Simulation summary

At the r2SCAN level, cubic calcium platinum silicide CaPtSi (space group P2₁3, no. 198) shows a bulk modulus of 92 GPa. According to r2SCAN+rVV10, rhombohedral thallium yttrium oxide TlYO₂ (space group R3̄m, no. 166) has a bulk modulus of 99 GPa. According to r2SCAN, monoclinic Ti₃MoGe₄Sb₄ (space group C2/m, no. 12) has a bulk modulus of 116 GPa. At the r2SCAN level, rock salt NaF (space group Fm3̄m, no. 225) shows a bulk modulus of 54 GPa. Experiment gives it a bulk modulus of 46.7 GPa (villiaumite, piston-cylinder compression). According to r2SCAN+rVV10, rhombohedral magnesium tungsten nitride MgW₂N₄ (space group R3̄m, no. 166) has a bulk modulus of 170 GPa. At the PBEsol level, Cu2Be3B (space group R-3m) shows a bulk modulus of 174 GPa. At the r2SCAN level, Ba4Sb2O (space group I4mm) shows a bulk modulus of 35 GPa. At the r2SCAN level, monoclinic Cs₂BeAlTiO₄(AsO₄) (space group Pc, no. 7) shows a bulk modulus of 47 GPa. According to r2SCAN+rVV10, tetragonal TiTaV₂O₉I (space group P4/n, no. 85) has a bulk modulus of 42 GPa. According to r2SCAN, PbSb2O6-type CaSb2O6 (space group P-31m) has a bulk modulus of 110 GPa. According to r2SCAN, CaIrO3 (space group C2/m) has a bulk modulus of 123 GPa. Experimentally, CaIrO3 (Cmcm) has a bulk modulus of 181 GPa (single crystal, single-crystal compression to 8 GPa). At the r2SCAN+rVV10 level, rhombohedral Co₃IrGe₃Sb₆Se₃ (space group R3̄, no. 148) shows a bulk modulus of 95 GPa.